WSc6Ge (space group Amm2) by r2SCAN meta-GGA => calculated bandgap energy 0.00 eV
Sr4O9P2 (space group I-42m) by r2SCAN meta-GGA => crystallographic density Dx 3.99 g/cm^3, energy above the convex hull of competing phases 93 meV per atom, energy of cohesion 5.66 eV per atom
LaZrF7 (space group P21) by r2SCAN meta-GGA => ΔEf -4.22 eV per atom
Al2SiO2N2 (space group P21/m) by r2SCAN meta-GGA => net magnetization 0.00 μB/atom
GdLiRb2Cl6 (space group Fm-3m) by r2SCAN meta-GGA => atomic volume 28.1 A^3/atom
TiH (space group Fm-3m) by DFT (PBE) => ΔEf -0.32 eV per atom
CoNiCa2N2 (space group Pmmm) by r2SCAN meta-GGA => atomic volume 14.8 A^3/atom
luzonite Cu3AsS4 by HSE06 hybrid DFT => calculated bandgap energy 1.20 eV [experimental value: band gap = 1.2 eV]
CuYSe2 (space group P21/c) by r²SCAN+D4 => net magnetization 0.00 μB/atom
NiCsICl2 (space group P4/mmm) by r²SCAN+U+rVV10 => calculated smallest direct gap 1.69 eV
Fe3SmBa2O8 (space group P4/mmm) by r²SCAN+U => ΔEf -2.55 eV per atom
CuMg8Gd (space group C2/m) by r2SCAN meta-GGA (remark: the magnetic order is undecided) => maximum local moment m_max 7.20 μ_B, magnetization 0.40 T, modulus of the electron spin polarization P(EF) 7 %, energetic preference for ferromagnetism over the lowest-lying alternative ordering 1 meV per magnetic atom